Simulation summary

Compound	Space group	Case	Functional	Remark	Formation enthalpy [eV/atom]	experiment
BaCuBiAs	P4/nmm	-	SevenNet-0 (machine-learned potential)	-	-0.59	-
Ti6Sn2O	P-3m1	-	PBEsol	-	-0.96	-
Nb4Pd8TlInGa2	Fmmm	-	PBEsol	-	-0.36	-
RhBiS2	R-3m	-	HSE06	-	-0.53	-
Ge2ZrF8	C2/m	-	r2SCAN+rVV10	doubtful: it includes the strain energy of another functional's geometry	-3.00	-
ordered ScFe2Si0.5Ge0.5C	Amm2	-	BLYP	doubtful: it includes the strain energy of another functional's geometry	-0.38	-
CoCu2Al8	C2/m	-	LDA	doubtful: it includes the strain energy of another functional's geometry	-0.19	-
ordered BaSe0.2S0.6Te0.2	Imm2	-	HSE06	-	-2.21	-
IrSi	P21/c	-	r2SCAN+rVV10	doubtful: it includes the strain energy of another functional's geometry	-0.68	IrSi (Pnma): formation enthalpy -128.8 kJ/mol (powder, high-temperature direct synthesis calorimetry)
ordered CuAlS1.5Te0.5	C2	-	r2SCAN	-	-0.80	-
Ag3LaGa2O6	C2/m	-	PBEsol	-	-1.52	-
ordered Cd0.2Hg0.8Se0.2S0.8	P1	-	PBEsol	-	-0.26	-
Cu4CoSi2S7	C2	-	PET-OMat-S+D3(BJ) (machine-learned potential)	not the ground state	-0.50	-
BaY2NiO5	Immm	-	PBEsol	not the ground state; doubtful	-2.78	-
Mg8Ga	I4/mmm	-	r2SCAN+D3(BJ)	-	-0.02	-
Ti3Ru2	P4/mmm	-	vdW-DF-cx	doubtful: it includes the strain energy of another functional's geometry	-0.62	-
Hf2Zr3TiFeSe2	Cm	-	PBEsol	-	-0.68	-
MoZnInF6	P312	-	LDA	doubtful: it includes the strain energy of another functional's geometry	-2.29	-
Sc6IrAs2	P-62m	-	PET-MAD-S 1.6 (machine-learned potential)	-	-1.02	-
Mn5FeGeGa	Amm2	-	r2SCAN	doubtful: it includes the strain energy of another functional's geometry	0.09	-
LiCdInSe3	Cm	-	PBEsol	-	-0.74	-
Bi2Se3	P21/m	-	PBEsol	-	-0.36	Bi2Se3 (R-3m): formation enthalpy -33.5 kcal/mol (298 K, high-temperature calorimetry)
NiTa2S6	C2/m	sheet, 1 layer	MACE-MPA-0 (machine-learned potential)	doubtful: it includes the strain energy of another functional's geometry	-0.83	-
Pt3Cu7	C2/m	-	PET-OMat-S (machine-learned potential)	-	-0.14	-